Simulation summary

The (100) surface plane of MgZn4S5 (magnesium zinc sulfide) [I-4] (17.1 Å film) was studied in PBEsol, where its ionization potential (IP) equals 6.05 eV.

A 2D sheet of InGa2Al3Te6 (indium gallium aluminum telluride) was studied in LDA (remark: doubtful), where its ionization potential (IP) equals 5.32 eV.

Within PBEsol, the (110) surface plane of tantalum arsenide (TaAs) [I4_1md] (7.3 Å film) is found to have a work function φ of 4.29 eV.

B2CSe [R3m] was studied in r2SCAN, where its calculated widest DOS gap near the Fermi level EF equals 0.874 eV and its calculated energy gap between occupied and unoccupied states equals 0.874 eV.

The (110) surface plane of intermetallic LiNiCdIn [F-43m] (9.0 Å film) was studied in PW91, where its density of electronic states g(E) within roughly 0.2 eV on either side of the Fermi level equals 0.441 states/eV per atom.

In5GaSb6 (indium gallium antimonide) [Pm] was studied in PET-OMat-S (machine-learned potential), where its Voigt–Reuss–Hill shear modulus equals 17.83 GPa and its Young's modulus E in the Hill approximation equals 46.56 GPa.

Within SevenNet-0 (machine-learned potential), SnGeO4 [Cmmm] is found to have a mean atomic volume of 11.1 A^3/atom.

Within PBE, a (11-20) film of MgLu (about 10 Å thick, with Y for the outermost Lu) is found to have a density of electronic states g(E) within roughly 0.2 eV on either side of the Fermi level of 1.454 states/eV per atom.

Within PBEsol, the (11-20) surface plane of magnesium silicon nitride (MgSiN2) [R3m] (4.6 Å film) is found to have a specific surface energy of 1.43 J/m².

Within PBE+D3(BJ), the (001) surface plane of clinoenstatite-type magnesium metagermanate (5.1 Å film) is found to have a calculated lowest direct bandgap of 2.731 eV. Experimentally, bulk MgGeO3 (Pbca) has an optical gap of 5.68 eV (polycrystal, 295 K, diffuse reflectance).

The (001) surface plane of rhenium monosilicide (ReSi) [P2_13] (4.8 Å film) was studied in PBE (remark: doubtful: it includes the strain energy of another functional's geometry), where its specific surface energy equals 1.99 J/m².

Within PET-OMat-S (machine-learned potential), a neutral vacancy on the P sublattice (VP) (site 2 of 2) in Al6P2AsSb3 [Pmm2] (48-atom cell, from the pure elements) is found to have a formation energy of 3.78 eV.

Within PBE, In2GaN3 (indium gallium nitride) [Cmc2_1] is found to have a unit cell dimension a of 3.446 Å, a cell parameter along the b axis of 18.08 Å, a unit-cell parameter c of 5.589 Å, a crystal density of 6.511 g/cm3, a mean NN distance of 2.073 Å and a mean Ga–neighbor distance (4 nearest neighbors) of 2.004 Å.

Within LDA, Al4In4Te2Se3S3 [P3m1] is found to have a mean atomic volume of 26.1 A^3/atom.

Within PBEsol, a neutral vacancy on the Si sublattice (VSi) (site 1 of 2) in 6R-calcium disilicide [R-3m] (24-atom cell, Ca-rich) is found to have a formation energy of 0.16 eV.

intermetallic FeCo5 [P-6m2] was studied in MACE-MPA-0 (machine-learned potential), where its ΔHf equals 0.04 eV/atom.